Simulation summary

Q: What does r2SCAN meta-GGA give for W2CoIr3 (R-3m) (remark: not the ground state; doubtful)?
A: The softest optical mode frequency at q = 0 (negative if unstable) is -101.1 1/cm.

Q: What does MACE-MPA-0 (machine-learned potential) give for BaHfBi2O8 (C2/m)?
A: The atomic volume is 16.6 Å³/atom.

Q: What does HSE06 hybrid DFT give for TaWRe2P4 (Fmm2)?
A: The average DOS within approximately ±0.2 eV of the Fermi level is 0.330 states/eV per atom.

As measured, SnO2 (phase not stated) has a band gap of 3.5 eV (approximate value, undoped n-type).
Q: What does LC-ωPBE give for anatase-type SnO$_{2}$?
A: The theoretical E$_{gap}$ is 8.91 eV.

Q: What does HISS give for Ge$_{2}$N$_{2}$O (Cmc2$_{1}$)?
A: The theoretical smallest valence-to-conduction band gap at the same k-point is 5.529 eV.

Experimentally, GeO2 (P42/mnm) has a band gap of 4.68 eV (rutile).
Task: estimate the GLLB-SC result for tetragonal GeO$_{2}$.
Answer: theoretical E$_{gap}$ 3.57 eV

Q: What does PET-OMat-S (machine-learned potential) give for Cd$_{2}$SnSiP$_{4}$ (I$\bar{4}$)?
A: The elastic tensor component C$_{44}$ is 45.59 GPa, the ν$_{VRH}$ is 0.278, the aggregate compressional wave velocity V$_{P}$ is 4.977 km s⁻¹, the polycrystalline transverse sound velocity is 2.761 km s⁻¹ and the Θ$_{D}$ (elastic) is 318.1 K.

Task: estimate the optB88-vdW result for RbGeSbBr$_{6}$ (P312) (remark: doubtful: it relaxed to a cell whose proportions differ from the given one's by over 8%).
Answer: directional harmonic mean hole mass ⟨1/m$_{h}$*⟩⁻¹ 3.395 mₑ, shear modulus (VRH average) 4.42 GPa, Young's modulus E in the Hill approximation 12.07 GPa, elastic tensor component C$_{11}$ 26.73 GPa and elastic tensor component C$_{12}$ 18.04 GPa

Q: What does PET-OMat-S (machine-learned potential) give for Ti$_{2}$MoAlC$_{2}$ (P6$_{3}$mc)?
A: The softest optical mode frequency at q = 0 (negative if unstable) is 69.05 1/cm.

Q: What does HSE06 hybrid DFT give for CsLiSnBr$_{4}$Cl$_{2}$ (C2) ((001) plane strained biaxially by -1%)?
A: The a is 6.752 Å, the cell length b is 11.88 Å, the lattice constant c is 8.117 Å, the crystallographic density D$_{x}$ is 3.313 g/cc, the mean nearest-neighbour (NN) spacing is 2.646 Å and the min. Br–1NN distance is 2.607 Å.

Q: What does HSE06 hybrid DFT give for HfZrO$_{4}$ (Pc)?
A: The theoretical E$_{gap}$ is 5.40 eV.

Q: What does SOGGA11 give for ScTi$_{3}$Ag$_{4}$ (I4mm)?
A: The atomic volume is 18.6 Å³/atom.

Task: estimate the PET-OMat-S (machine-learned potential) result for RePt$_{5}$ (Cmmm).
Answer: formation energy from the elements -0.04 eV atom⁻¹

Experimentally, Al0.6Ga0.4N (alloy, wurtzite, P63mc) has a band gap of 4.72 eV (film, 295 K, optical transmission).
Q: What does PBE0 give for Ga$_{2}$Al$_{3}$N$_{5}$ (I4/mmm) (at 8 GPa)?
A: The theoretical E$_{gap}$ is 4.36 eV.

Q: What does MACE-MPA-0 (machine-learned potential) give for 3R-ScCuO$_{2}$ ((11$\bar{2}$0) plane strained biaxially by +1.5%) (remark: without LO-TO splitting)?
A: The maximum zone-center phonon frequency (no LO-TO splitting) is 620 1/cm.

Task: estimate the HSE06 hybrid DFT result for CsK$_{4}$ClI$_{4}$ (Immm).
Answer: theoretical E$_{gap}$ 4.78 eV

Q: What does HSE06 hybrid DFT give for BaSrHgSb2 (Cmc21)?
A: The theoretical smallest valence-to-conduction band gap at the same k-point is 0.581 eV and the directional harmonic mean hole mass ⟨1/m$_{h}$*⟩⁻¹ is 0.179 mₑ.

Q: What does DFT-LDA give for SnPb$_{3}$S$_{3}$Se (R3m)?
A: The formation energy from the elements is -0.55 eV atom⁻¹.

Task: estimate the r2SCAN+D3(BJ) result for TaNbF$_{8}$ (Cmmm).
Answer: formation energy from the elements -3.18 eV atom⁻¹

Q: What does r2SCAN meta-GGA give for NaCaP (F$\bar{4}$3m)?
A: The m$_{e}$* is 0.66 mₑ.

Q: What does HSE06 hybrid DFT give for ZrIn$_{2}$Zn (I4/mmm)?
A: The average DOS within approximately ±0.2 eV of the Fermi level is 0.565 states/eV per atom, the avg. Fermi velocity v$_{F}$ is 5.738 10⁵ m/s, the shear modulus (VRH average) is 56.22 GPa, the Young's modulus E in the Hill approximation is 139.0 GPa, the elastic tensor component C$_{11}$ is 143.2 GPa and the elastic tensor component C$_{12}$ is 73.99 GPa.

Task: estimate the PET-OMAD-S (machine-learned potential) result for ScHfN (P$\bar{6}$m2).
Answer: atomic volume 15.1 Å³/atom

Q: What does HSE06 hybrid DFT give for CoCuIn3 (P3m1) (+3% biaxial strain in the (11-20) plane, other dimensions held)?
A: The average DOS within approximately ±0.2 eV of the Fermi level is 0.309 states/eV per atom.

Task: estimate the r2SCAN+D3(BJ) result for Lu$_{2}$Hf$_{2}$O$_{7}$ pyrochlore.
Answer: atomic volume 12.6 Å³/atom

Q: What does PET-OMAD-S (machine-learned potential) give for ZrMo$_{2}$N$_{3}$ (P$\bar{6}$m2)?
A: The elastic tensor component C$_{44}$ is 143.5 GPa, the ν$_{VRH}$ is 0.308, the aggregate compressional wave velocity V$_{P}$ is 7.316 km s⁻¹, the polycrystalline transverse sound velocity is 3.853 km s⁻¹ and the Θ$_{D}$ (elastic) is 588.0 K.

Q: What does DFT (PBEsol) give for La$_{3}$YSc$_{2}$Se$_{3}$S$_{3}$ (Cm)?
A: The atomic volume is 22.5 Å³/atom.

Q: What does PBEsol+DMFT give for HfZrNiS$_{4}$ (Cm)?
A: The largest lasting magnetic moment of any d shell in the paramagnetic regime is 0.021 Bohr magnetons and the largest instantaneous d-shell moment m$_{inst}$ is 0.997 Bohr magnetons.

Q: What does PET-MAD-S 1.6 (machine-learned potential) give for CsZnSb (P6$_{3}$/mmc)?
A: The elastic tensor component C$_{44}$ is 13.13 GPa, the ν$_{VRH}$ is 0.200, the aggregate compressional wave velocity V$_{P}$ is 3.226 km s⁻¹, the polycrystalline transverse sound velocity is 1.977 km s⁻¹ and the Θ$_{D}$ (elastic) is 196.2 K.

Q: What does r2SCAN meta-GGA give for LiLaTe2 (P3m1)?
A: The atomic volume is 34.9 Å³/atom.

Task: estimate the HISS+SOC result for HfNiCuIn (F$\bar{4}$3m) ((001) plane strained biaxially by -2%).
Answer: atomic volume 15.3 Å³/atom

Task: estimate the mBEEF result for CdHf$_{3}$N$_{4}$ (Pm$\bar{3}$m).
Answer: atomic volume 11.7 Å³/atom

Task: estimate the OFR2 result for Sn$_{3}$Ge$_{2}$C (I$\bar{4}$m2) (under uniaxial strain of +2% in the [001] direction, other dimensions fixed).
Answer: theoretical E$_{gap}$ 0.00 eV